First-principles data

crystal, symmetry, system, theory, mean atomic volume [A^3/atom], observed
tetragonal Cr₅B₃, I4/mcm, (001)-plane biaxial strain: +0.75%, SCAN+rVV10, 9.0, unstrained Cr5B3 (I4/mcm): volume = 9.91 Å³/atom (diffraction)
tetragonal ZrSiS, P4/nmm, -, WC, 16.6, volume = 16.95 Å³/atom (diffraction)
NiAs-type IrSn, P63/mmc, +0.75% biaxial strain in the (11-20) plane, r2SCAN meta-GGA, 19.6, unstrained IrSn (P63/mmc): volume = 19.05 Å³/atom (diffraction)
trigonal Sn₃Sb₂Se₆, P-31m, -, PET-MAD-S 1.6 (machine-learned potential), 28.8, -